DFT results

Task: estimate the r²SCAN result for AlSc$_{2}$Ge$_{2}$ (space group Immm, No. 71).
Answer: mean atomic volume 18.5 A^3/atom

Task: estimate the r²SCAN result for Al$_{2}$ZnLa$_{4}$ (space group R$\bar{3}$m, No. 166).
Answer: mean atomic volume 30.4 A^3/atom

Q: What does r²SCAN give for La3In4 (space group Immm)?
A: The mean atomic volume is 31.9 A^3/atom.

Q: What does r2SCAN+rVV10 give for FeMnSb$_{6}$ (space group C2/m, No. 12)?
A: The mean atomic volume is 24.7 A^3/atom.

Task: estimate the r2SCAN+rVV10 result for Cs2RbHg2Br7 (space group I4/mmm).
Answer: mean atomic volume 36.2 A^3/atom

Task: estimate the r2SCAN+rVV10 result for Ta$_{4}$AlTe$_{6}$Se$_{2}$ (space group Imm2, No. 44).
Answer: mean atomic volume 25.8 A^3/atom

Task: estimate the r2SCAN+U result for FeNaAs$_{2}$O$_{7}$ (space group C2, No. 5).
Answer: mean atomic volume 12.3 A^3/atom

Q: What does r2SCAN+rVV10 give for Ag2SeBr8 (space group P-1)?
A: The mean atomic volume is 29.2 A^3/atom.

Task: estimate the r²SCAN result for ReCePO (space group P4/nmm, No. 129).
Answer: mean atomic volume 16.5 A^3/atom

Q: What does r²SCAN give for Ba2SrCaPt (space group P4/mmm)?
A: The mean atomic volume is 46.0 A^3/atom.

Q: What does r²SCAN give for CuPt$_{6}$Ni (space group C2/m, No. 12)?
A: The mean atomic volume is 14.4 A^3/atom.

Task: estimate the r²SCAN result for HfOsSi (space group P-62m).
Answer: mean atomic volume 15.6 A^3/atom

Task: estimate the r²SCAN result for AlMn$_{2}$ (space group I4/mmm, No. 139).
Answer: mean atomic volume 13.5 A^3/atom

Q: What does r²SCAN give for SnPdLa$_{2}$ (space group Amm2, No. 38)?
A: The mean atomic volume is 29.4 A^3/atom.

Task: estimate the r2SCAN+U result for V$_{2}$BaF$_{6}$ (space group P$\bar{3}$1m, No. 162).
Answer: mean atomic volume 16.2 A^3/atom

Q: What does r²SCAN give for Ac$_{2}$CN$_{3}$Cl (space group Cmmm, No. 65)?
A: The mean atomic volume is 20.1 A^3/atom.

Q: What does r²SCAN give for PtFe$_{8}$Nb$_{3}$ (space group P3m1, No. 156)?
A: The mean atomic volume is 13.4 A^3/atom.

Task: estimate the r2SCAN+rVV10 result for RbAgHfTe3 (space group P21/m).
Answer: mean atomic volume 31.8 A^3/atom
When it is measured, the volume is 31.51 Å³/atom (diffraction).

Q: What does r²SCAN give for Tm$_{2}$PrNa$_{3}$S$_{6}$ (space group C2/m, No. 12)?
A: The mean atomic volume is 22.9 A^3/atom.

Task: estimate the r2SCAN+rVV10 result for RbCuAuSe2 (space group Cmme).
Answer: mean atomic volume 25.4 A^3/atom

Q: What does r²SCAN give for Pt$_{3}$Pd$_{2}$Ba$_{8}$ (space group C2/m, No. 12)?
A: The mean atomic volume is 40.6 A^3/atom.

Task: estimate the r2SCAN+rVV10 result for YTe (space group P$\bar{6}$m2, No. 187).
Answer: mean atomic volume 29.3 A^3/atom
Experimentally, YTe (Fm-3m) has a volume of 28.30 Å³/atom (diffraction).

Q: What does r²SCAN give for HfV2Pd9 (space group I4/mmm)?
A: The mean atomic volume is 15.0 A^3/atom.

Task: estimate the r²SCAN result for AgGe$_{2}$O$_{6}$As (space group C2/c, No. 15).
Answer: mean atomic volume 13.4 A^3/atom

Task: estimate the r²SCAN result for La4ON3 (space group Pm-3m).
Answer: mean atomic volume 18.2 A^3/atom

Task: estimate the r²SCAN result for ZnAuTi$_{6}$ (space group Pm$\bar{3}$, No. 200).
Answer: mean atomic volume 16.3 A^3/atom

Q: What does r2SCAN+rVV10 give for Am(SO$_{4}$)$_{2}$·4H$_{2}$O (space group Fddd, No. 70)?
A: The mean atomic volume is 9.6 A^3/atom.

Q: What does r²SCAN give for PdFeP$_{6}$ (space group C2/m, No. 12)?
A: The mean atomic volume is 15.4 A^3/atom.

Task: estimate the r2SCAN+rVV10 result for MgY$_{2}$Te$_{4}$ (space group C2/m, No. 12).
Answer: mean atomic volume 32.0 A^3/atom

Q: What does r²SCAN give for Sn$_{3}$Ti$_{5}$Zr (space group P6$_{3}$/mcm, No. 193)?
A: The mean atomic volume is 18.9 A^3/atom.

Q: What does r2SCAN+rVV10 give for TlCl$_{4}$ (space group C2/m, No. 12)?
A: The mean atomic volume is 32.2 A^3/atom.

Q: What does r2SCAN+rVV10 give for SnGaRaH (space group P3m1, No. 156)?
A: The mean atomic volume is 25.3 A^3/atom.